DFT results

When cubic CoZrF6 [Fm-3m] is calculated with r2SCAN, the electronic DOS in a window of about ±0.2 eV centered on the Fermi energy is 0.961 states/eV per atom, the spin polarisation of the electronic states near the Fermi level is -100 % and the highest spin moment of any atom is 2.635 μB. We ran r2SCAN on Au<sub>2</sub>Mn<sub>2</sub>AsSb [P4mm, #99] and found that its electronic DOS in a window of about ±0.2 eV centered on the Fermi energy is 0.375 states/eV per atom, its spin polarisation of the electronic states near the Fermi level is 5.41 % and its highest spin moment of any atom is 3.950 μB. When rutile NbO<sub>2</sub> [P4<sub>2</sub>/mnm, #136] (pressurized to 2 GPa) is calculated with SCAN, the electronic DOS in a window of about ±0.2 eV centered on the Fermi energy is 0.441 states/eV per atom. When orthorhombic NiGe [Pnma, #62] is calculated with LDA, the electronic DOS in a window of about ±0.2 eV centered on the Fermi energy is 0.267 states/eV per atom. We ran PBEsol on zinc-blende FeN [F-43m] (-2.4% biaxial strain in the (001) plane) and found that its electronic DOS in a window of about ±0.2 eV centered on the Fermi energy is 0.652 states/eV per atom, its avg. Fermi velocity v<sub>F</sub> is 3.560 10⁵ m/s, its strain energy per atom is 6.924 meV per atom and its mean biaxial stress (tension positive) is -4.724 GPa. When LiTi<sub>3</sub>S<sub>6</sub> [P-3m1, #164] (under biaxial strain of +2% in the (0001) plane) is calculated with vdW-DF-cx, the electronic DOS in a window of about ±0.2 eV centered on the Fermi energy is 0.406 states/eV per atom. When Li<sub>2</sub>Ca<sub>4</sub>ZnCd [R-3m, #166] (under biaxial strain of -1.5% in the (0001) plane) is calculated with PBEsol, the electronic DOS in a window of about ±0.2 eV centered on the Fermi energy is 0.942 states/eV per atom, the strain energy per atom is 1.996 meV per atom and the mean biaxial stress (tension positive) is -0.849 GPa. We ran PBEsol on W2TaN3 [P-6m2] and found that its electronic DOS in a window of about ±0.2 eV centered on the Fermi energy is 0.444 states/eV per atom. We ran PBE on Mn<sub>3</sub>Ge [P6<sub>3</sub>/mmc, #194] (+3.6% biaxial strain in (10-10), no Poisson relaxation) and found that its electronic DOS in a window of about ±0.2 eV centered on the Fermi energy is 0.757 states/eV per atom, its spin polarisation of the electronic states near the Fermi level is 5.22 %, its highest spin moment of any atom is 2.004 μB, its strain energy per atom is 30.00 meV per atom and its mean biaxial stress (tension positive) is 10.90 GPa. In the lab, Mn3Ge (P63/mmc) shows an ordered moment of 2.5 μB (for Mn, roughly, at 100 K, by neutron diffraction, on a powder). When Al<sub>4</sub>TeSeP<sub>2</sub> [Fmm2, #42] (pressurized to 1.5 GPa) is calculated with PBEsol, the electronic DOS in a window of about ±0.2 eV centered on the Fermi energy is 0.319 states/eV per atom. We ran rev-vdW-DF2 on InGa<sub>3</sub>N<sub>3</sub>Sb [P3m1, #156] (under biaxial strain of +2% in the (0001) plane) and found that its electronic DOS in a window of about ±0.2 eV centered on the Fermi energy is 0.157 states/eV per atom, its strain energy per atom is 10.58 meV per atom and its mean biaxial stress (tension positive) is 5.251 GPa. We ran LAK on In [Fm-3m] and found that its electronic DOS in a window of about ±0.2 eV centered on the Fermi energy is 0.427 states/eV per atom and its avg. Fermi velocity v<sub>F</sub> is 15.13 10⁵ m/s. We ran LDA on Ti<sub>2</sub>InN MAX phase (-1.5% [0001] uniaxial strain) and found that its electronic DOS in a window of about ±0.2 eV centered on the Fermi energy is 0.566 states/eV per atom, its strain energy per atom is 1.545 meV per atom and its uniaxial stress σ (positive in tension) is -2.098 GPa. We ran PBE on Hf3ZrC4 [R-3m] (-2.25% uniaxial strain along [0001]) and found that its electronic DOS in a window of about ±0.2 eV centered on the Fermi energy is 0.140 states/eV per atom, its strain energy per atom is 8.323 meV per atom and its uniaxial stress σ (positive in tension) is -9.093 GPa. We ran r2SCAN on SnCdSeTe [P4/mmm, #123] (using the SnGeSeTe cell parameters) and found that its electronic DOS in a window of about ±0.2 eV centered on the Fermi energy is 0.178 states/eV per atom and its avg. Fermi velocity v<sub>F</sub> is 7.602 10⁵ m/s. We ran PBE on FePtPdNi [P2/m, #10] (+1.5% [100] uniaxial strain) and found that its electronic DOS in a window of about ±0.2 eV centered on the Fermi energy is 1.108 states/eV per atom, its avg. Fermi velocity v<sub>F</sub> is 2.873 10⁵ m/s, its spin polarisation of the electronic states near the Fermi level is -66.01 %, its highest spin moment of any atom is 3.166 μB, its strain energy per atom is 2.352 meV per atom and its uniaxial stress σ (positive in tension) is 3.569 GPa. We ran PBEsol on HgCdS2 [P4/mmm] and found that its electronic DOS in a window of about ±0.2 eV centered on the Fermi energy is 0.265 states/eV per atom and its avg. Fermi velocity v<sub>F</sub> is 5.367 10⁵ m/s. We ran r2SCAN on Hf<sub>3</sub>Co<sub>3</sub>GeSi<sub>2</sub> [P-6, #174] and found that its electronic DOS in a window of about ±0.2 eV centered on the Fermi energy is 0.488 states/eV per atom, its spin polarisation of the electronic states near the Fermi level is 13.42 % and its highest spin moment of any atom is 0.443 μB. We ran PW91 on AuAl<sub>3</sub> [I4/mmm, #139] and found that its electronic DOS in a window of about ±0.2 eV centered on the Fermi energy is 0.343 states/eV per atom and its avg. Fermi velocity v<sub>F</sub> is 12.49 10⁵ m/s. We ran vdW-DF-cx on AuCu3-type YPt<sub>3</sub> and found that its electronic DOS in a window of about ±0.2 eV centered on the Fermi energy is 0.659 states/eV per atom, its avg. Fermi velocity v<sub>F</sub> is 4.156 10⁵ m/s, its G<sub>H</sub> is 85.06 GPa, its polycrystalline Young's modulus (Hill) is 223.2 GPa, its stiffness matrix element C11 is 278.1 GPa and its stiffness matrix element C12 is 158.2 GPa. When RhAl<sub>3</sub> [R-3m, #166] is calculated with PBEsol, the electronic DOS in a window of about ±0.2 eV centered on the Fermi energy is 0.455 states/eV per atom and the avg. Fermi velocity v<sub>F</sub> is 5.975 10⁵ m/s. When IrCoAl4 [Cmmm] (-0.75% uniaxial strain along [100]) is calculated with PBE, the electronic DOS in a window of about ±0.2 eV centered on the Fermi energy is 0.423 states/eV per atom. When B2 YZn [Pm-3m, #221] (under biaxial strain of +2% in the (111) plane) is calculated with PBEsol, the electronic DOS in a window of about ±0.2 eV centered on the Fermi energy is 1.137 states/eV per atom, the avg. Fermi velocity v<sub>F</sub> is 2.954 10⁵ m/s, the strain energy per atom is 7.117 meV per atom and the mean biaxial stress (tension positive) is 2.673 GPa. When CeAl<sub>4</sub> [I4/mmm, #139] is calculated with RPBE (remark: doubtful), the electronic DOS in a window of about ±0.2 eV centered on the Fermi energy is 1.580 states/eV per atom and the spin polarisation of the electronic states near the Fermi level is 58.25 %.